DFT results

K2Zn3O4 (C2/c) / r2SCAN / bulk modulus 60 GPa
LaZrO3 (Pnma) / r2SCAN / bulk modulus 170 GPa
Sc3SiS2 (Immm) / r2SCAN / bulk modulus 94 GPa
KSnCl3 (Pna21) / r2SCAN+rVV10 / bulk modulus 12 GPa
NaYMgGe2Se6 (P312) / r2SCAN+rVV10 / bulk modulus 28 GPa
Ba3NiO4 (R-3c) / r2SCAN / bulk modulus 79 GPa
Ti2VCN2 (I4/mmm) / r2SCAN / bulk modulus 281 GPa
Sm2O3 (C2/m) / r2SCAN / bulk modulus 143 GPa; vs measured: bulk modulus = 153 GPa (powder, pressure-volume equation of state)